r²SCAN gives V2Ni21B6 in Fm-3m (remark: the magnetic order is undecided) a site magnetic moment (max.) of 0.63 μB, a volume magnetization μ_0M of 0.03 T and an abs(P(E_F)) of 14 %.
r²SCAN gives TaNiPt in I4mm a shear modulus of 78.6 GPa and a Young's modulus of 214 GPa.
HSE gives elpasolite Cs₂KBiF₆ a magnetization M of 0.00 μB/atom.
r²SCAN gives KSrOsO₄ in P4/nmm a formation energy of -1.96 eV per atom.
GGA-PBE predicts that Cs₇Au₅O₂ in Immm has a volume of 38.2 Å³/atom. Measurements on it find a volume of 35.40 Å³/atom (diffraction).
GGA-PBE gives NaCoPO₄ in P2₁ a volume of 14.5 Å³/atom. Measurements on NaCoPO4 (P21/c) find a volume of 13.75 Å³/atom (150 K, diffraction).
DD-r²SCANH with spin-orbit coupling gives NaLiTe in Pnma a computed band gap E_g of 3.82 eV.
r²SCAN+rVV10 predicts that CuMgI₃ in P3̄m1 has a magnetization M of 0.00 μB/atom.
r²SCAN predicts that EuRhAsH in P4/nmm has a volume of 16.5 Å³/atom.
r²SCAN gives Gd₇Rh₃ in P6₃mc a magnetization M of 5.36 μB/atom.
r²SCAN gives Lu₂YAl₃ in P3̄m1 a shear modulus of 40 GPa and a Young's modulus of 101 GPa.
r²SCAN+D4 predicts that CS₂ in Cmce has a formation energy of 0.30 eV per atom.
r²SCAN gives K₂AgCuF₆ in C2/m a site magnetic moment (max.) of 1.03 μB, a volume magnetization μ_0M of 0.00 T and an energy change from FM to the most stable non-FM ordering of -65 meV per magnetic atom.
r²SCAN+rVV10 gives elpasolite-type Rb₂NaAlF₆ a density of 4.02 g cm⁻³, a decomposition energy (negative if stable) of -53 meV/atom and a cohesive energy of 4.70 eV per atom.
r²SCAN+U+rVV10 predicts that MnTi₂O₄ in P4₁ has a magnetization M of 0.43 μB/atom.
r²SCAN gives BaMg₃SiN₄ in P1̄ a shear modulus of 67 GPa and a Young's modulus of 165 GPa.
r²SCAN predicts that HfTaIr4B4 in P1 has a formation energy of -0.64 eV per atom.
r²SCAN+rVV10 gives CaPt2Ge in P63/mmc a density of 10.84 g cm⁻³, a decomposition energy (negative if stable) of 132 meV/atom, a cohesive energy of 5.38 eV per atom and a D(E_F) of 0.46 per eV per atom.
r²SCAN predicts that Ba₂CrS₃ in P4/nmm has a volume of 27.5 Å³/atom.
r²SCAN predicts that RbCrVF6 in Imma has a site magnetic moment (max.) of 2.59 μB, a volume magnetization μ_0M of 0.51 T, an abs(P(E_F)) of 100 % and an energy change from FM to the most stable non-FM ordering of 10 meV per magnetic atom.
r²SCAN+rVV10 gives CsLiRu2O6 in P-31m a volume of 15.9 Å³/atom.
r²SCAN0 predicts that RbCaAlF6 in F-43m has a formation energy of -3.91 eV per atom.
r²SCAN gives ErMo₂Al₄ in I4/mmm a formation energy of -0.43 eV per atom.
HSE gives FeF₃ in R3̄ a computed band gap E_g of 5.24 eV.
r²SCAN+U gives 12R-BaFeO3 in R-3m a formation energy of -2.20 eV per atom.
r²SCAN+U predicts that Cs2FeF6 in I4/mmm has a volume of 20.0 Å³/atom.
r²SCAN predicts that MnV₂O₇ in C2 has a formation energy of -2.31 eV per atom.
r²SCAN gives V5Co4Ge4 in P-43m a volume of 13.4 Å³/atom.
r²SCAN+U+rVV10 predicts that Rb2CuFeCl6 in I4/mmm has a formation energy of -1.51 eV per atom.
r²SCAN predicts that CuAu-ordered In₀.₅Ga₀.₅Sb has a formation energy of -0.22 eV per atom.
r²SCAN+U predicts that Li₂CuMn₃O₈ in C2/m has a site magnetic moment (max.) of 2.68 μB, a volume magnetization μ_0M of 0.67 T and an energy change from FM to the most stable non-FM ordering of -15 meV per magnetic atom.
r²SCAN predicts that Li₅CSe₂ in C2/m has a density of 2.59 g cm⁻³, a decomposition energy (negative if stable) of 16 meV/atom and a cohesive energy of 3.65 eV per atom.